DFT results

GGA-PBEsol gives fluorite-type SiO<sub>2</sub> [Fm-3m] (remark: without LO-TO splitting) a highest-frequency Γ mode without LO–TO splitting of 608 cm-1. As measured, SiO2 (rutile (stishovite), P42/mnm) has a highest zone-centre phonon of 967 cm⁻¹ (Raman scattering).
r²SCAN predicts that NbMo2Se2Te4 [P-6m2] has a DOS near E<sub>F</sub> (about ±0.2 eV) of 0.500 states/eV per atom.
SevenNet-0 (machine-learned potential) predicts that TaW<sub>3</sub>CN<sub>3</sub> [P3m1] has a mean atomic volume of 12.5 A^3/atom.
PET-OMat-S (machine-learned potential) gives MnPb<sub>2</sub> [I4/mcm] (remark: not the ground state) a VRH shear modulus G of 23.76 GPa, an E<sub>Hill</sub> of 60.18 GPa, a c<sub>11</sub> of 83.11 GPa, a c<sub>12</sub> of 34.65 GPa, a c<sub>13</sub> of 18.98 GPa and a c<sub>33</sub> of 77.54 GPa.
r²SCAN predicts that Mg4PdAl [I422] has a mean atomic volume of 19.5 A^3/atom.
TASK gives TiZr<sub>3</sub>SSe<sub>7</sub> [P3m1] ((0001) in-plane biaxial strain of +0.5%) a calculated E<sub>g</sub>^dir of 0.679 eV.
GGA-PBEsol predicts that NaGeP [R3m] has a c<sub>13</sub> of 15.99 GPa, a c<sub>33</sub> of 66.61 GPa, a c<sub>44</sub> of 16.07 GPa, an isotropic Poisson ratio (VRH) of 0.234, a polycrystalline longitudinal sound velocity of 4.945 km s⁻¹ and a S-wave velocity of the polycrystalline material of 2.913 km s⁻¹.
LDA gives TiMo<sub>3</sub> [Immm] a DOS near E<sub>F</sub> (about ±0.2 eV) of 0.635 states/eV per atom and an average v<sub>F</sub> of 5.344 10⁵ m/s.
r²SCAN gives Ag2Zn2AlGaTe6 [P1] (at 6 GPa) a softest optical mode frequency at q = 0 (negative if unstable) of 18.33 cm-1.
PET-OMAD-S (machine-learned potential) gives TiTaInC [P-6m2] a mean atomic volume of 14.9 A^3/atom.
GGA-PBEsol predicts that Y<sub>4</sub>SiSeS<sub>2</sub> [P2/m] has a K<sub>0</sub> of 87 GPa.
LDA predicts that LiOsCl<sub>6</sub> [P-1] (remark: doubtful: it includes the strain energy of another functional's geometry) has a formation energy from the elements of -0.93 eV/atom.